First-principles data

According to PBE, zinc-blende AlAs (F-43m) (-1% biaxial strain in the (001) plane) has a volume per atom of 23.3 Å³ per atom. As measured, unstrained AlAs (F-43m) has a volume of 22.67 Å³/atom (diffraction). At the HSE06 level, rhombohedral Na2Ta2O3S3 (#146) shows a calculated lowest direct band-gap energy E_dir of 2.126 eV. According to PBE, Eu2CuO4 (I4/mmm) has a volume per atom of 13.3 Å³ per atom. At the PBE level, cubic TiS2 (at 6 GPa) shows a volume per atom of 17.8 Å³ per atom. In the lab, TiS2 (C2/m) at ambient pressure shows a volume of 39.12 Å³/atom (diffraction).